First-principles data

With r2SCAN, we obtain for HfTaCo3Ga (Cmc21) a cell volume per atom of 13.7 A^3/atom.
With r2SCAN, we obtain for FeNi<sub>2</sub>Te (Amm2) a cell volume per atom of 15.2 A^3/atom.
Calculations on NaLiSc2Te4 (P-3m1) with r2SCAN+rVV10 yield a cell volume per atom of 27.1 A^3/atom.
Calculations on RuIr<sub>3</sub>Sb<sub>3</sub>Te<sub>2</sub>S<sub>3</sub> (R3) with r2SCAN+rVV10 yield a cell volume per atom of 19.5 A^3/atom.
With r2SCAN, we obtain for AgAlSnSe<sub>4</sub> (I-4) a cell volume per atom of 27.3 A^3/atom.
With r2SCAN, we obtain for Be<sub>2</sub>GaSi<sub>2</sub>N<sub>5</sub> (P2<sub>1</sub>) a cell volume per atom of 8.9 A^3/atom.
With r2SCAN, we obtain for VMo3C3 (Pm-3m) a cell volume per atom of 10.9 A^3/atom.
Calculations on ordered GeSe<sub>0.8</sub>S<sub>0.2</sub> (C2/m) with r2SCAN yield a cell volume per atom of 21.7 A^3/atom.
With r2SCAN, we obtain for HfPt<sub>5</sub>Be (P4/mmm) a cell volume per atom of 15.0 A^3/atom.
With r2SCAN, we obtain for Co<sub>6</sub>InSnC<sub>2</sub> (Fm-3m) a cell volume per atom of 11.2 A^3/atom.
With r2SCAN+rVV10, we obtain for CsIr<sub>4</sub>Al<sub>3</sub>Si (P4/nmm) a cell volume per atom of 17.6 A^3/atom.
Calculations on Ca33Mn4SnO38 (R3) with r2SCAN+U yield a cell volume per atom of 13.5 A^3/atom.
Calculations on SrO<sub>2</sub> (C2/c) with r2SCAN yield a cell volume per atom of 14.6 A^3/atom. Experimentally, SrO2 (I4/mmm) has a volume of 13.76 Å³/atom (diffraction).
With r2SCAN+rVV10, we obtain for GdAg<sub>14</sub>Cd<sub>6</sub>InSn<sub>6</sub>Te<sub>14</sub>Se<sub>14</sub> (C2) a cell volume per atom of 30.0 A^3/atom.
With HSE06, we obtain for Ta<sub>2</sub>VO<sub>6</sub> (I4<sub>1</sub>/amd) a cell volume per atom of 12.6 A^3/atom. Measurements on Ta2VO6 (P42/mnm) find a volume of 11.05 Å³/atom (diffraction).
Calculations on Y<sub>2</sub>N (R-3m) with r2SCAN+rVV10 yield a cell volume per atom of 21.0 A^3/atom.
Calculations on Ca<sub>6</sub>Ni<sub>2</sub>Zn<sub>3</sub>As<sub>6</sub> (P-62m) with r2SCAN+rVV10 yield a cell volume per atom of 21.3 A^3/atom.
With HSE06+D3, we obtain for Mg<sub>2</sub>Ga<sub>2</sub>Se<sub>3</sub>S<sub>2</sub> (P-3m1) a cell volume per atom of 21.2 A^3/atom.
With r2SCAN, we obtain for Sc2HfN3 (P-3m1) a cell volume per atom of 11.4 A^3/atom.
With r2SCAN+rVV10, we obtain for GdIn13Se21 (P1) a cell volume per atom of 26.7 A^3/atom.
With r2SCAN+rVV10, we obtain for CsTi<sub>6</sub>InSnBi<sub>4</sub> (R3m) a cell volume per atom of 26.4 A^3/atom.
Calculations on Ag<sub>3</sub>BiSe<sub>4</sub> (C2/m) with r2SCAN+rVV10 yield a cell volume per atom of 22.7 A^3/atom.
With r2SCAN, we obtain for Ru4Pt2Ga7 (I4/mmm) a cell volume per atom of 13.9 A^3/atom.
Calculations on Ti<sub>2</sub>W<sub>3</sub>N<sub>5</sub> (C2) with r2SCAN yield a cell volume per atom of 9.8 A^3/atom.